Q: What does rigid-ion Morse (force field) give for monoclinic ZrO2 (P21/c)?
A: The volume is 11.8 Å³/atom.
As measured, ZrO2 (P21/c) has a volume of 11.70 Å³/atom (diffraction).

Q: What does DFT-r2SCAN give for vacancy-ordered double perovskite cesium titanium(IV) chloride (at 6 GPa)?
A: The volume is 24.4 Å³/atom.
Measurements on Cs2TiCl6 (Fm-3m) at ambient pressure find a volume of 29.64 Å³/atom (diffraction).